First-principles data

LDA gives AlB2-type ScB2(11-20) (t_film = 7.8 Å) a density of states within about 0.2 eV of the Fermi level of 0.363 states/eV per atom.
PBEsol predicts that InSb(010) in Pmmn, No. 59 (t_film = 17.5 Å) has a calculated band gap of 0.0 eV. When bulk InSb (ZnS type, F-43m) is measured, the band gap is 0.17 eV (298 K).
r2SCAN predicts that PbZrSi3Ge5 in Imm2, No. 44 has a density of states within about 0.4 eV of the Fermi level of 0.209 states/eV per atom.
PBE gives BiGa in P4/nmm, No. 129 (remark: doubtful: it includes the strain energy of another functional's geometry) an energy of formation of 0.1 eV/atom.
PET-OMat-S (machine-learned potential) gives indium incorporated on the tin sublattice in SnTaSe4 in P2/m, No. 10 (1/4 substitution) (remark: doubtful: it includes the strain energy of another functional's geometry) a substitution energy of 0.0 eV.
MACE-MPA-0 (machine-learned potential) gives α-cristobalite SiO2 in P41212 a volume of 16 Å³/atom. When it is measured, the volume is 14.35 Å³/atom (diffraction).
LDA predicts that gallium incorporated on the silicon sublattice in FeCo2Si in Fm-3m, No. 225 (1/8 substitution) (remark: doubtful) has a density of states within about 0.4 eV of the Fermi level of 0.866 states/eV per atom and a spin polarisation near the Fermi level of -47.54 %.
MACE-MPA-0 (machine-learned potential) predicts that MgSeO4 in Cmcm, No. 63 has a volume of 13 Å³/atom.
PBE gives a neutral vacant vanadium site (5-fold site) in ordered Hf0.5Ti0.5VO4 in Cm, No. 8 (simulation box of 36 atoms) a calculated widest gap near the Fermi level of 1.330 eV and a calculated gap between filled and empty levels of 0.384 eV.
PET-OMat-S (machine-learned potential) gives neutral selenium on the tin site in SnCd2Se3 in P-3m1, No. 164 (24-atom cell, μ_i = μ_i(pure element)) a defect formation energy of 1.6 eV.
r2SCAN gives neutral germanium on the titanium site in ordered TiSi0.5Ge0.5 in P2/m, No. 10 (24-atom supercell, +1.5% in-plane biaxial strain, (001)-oriented in the ordered crystal's frame) a density of states within about 0.4 eV of the Fermi level of 0.542 states/eV per atom.
PBE predicts that PbAs2O6 in P-31m, No. 162 has a density of 6.309 g/cm³, a mean distance to the nearest neighbour of 1.952 Å, a lattice constant a of 4.976 Å, a lattice constant c of 5.561 Å and a mean distance from As to its 6 nearest neighbours of 1.873 Å. When it is measured, the density is 6.42 g/cm³ (288 K, specific gravity 15/15 C, crystalline salt) and a = 4.87, c = 5.49 Å (PbSb2O6 type).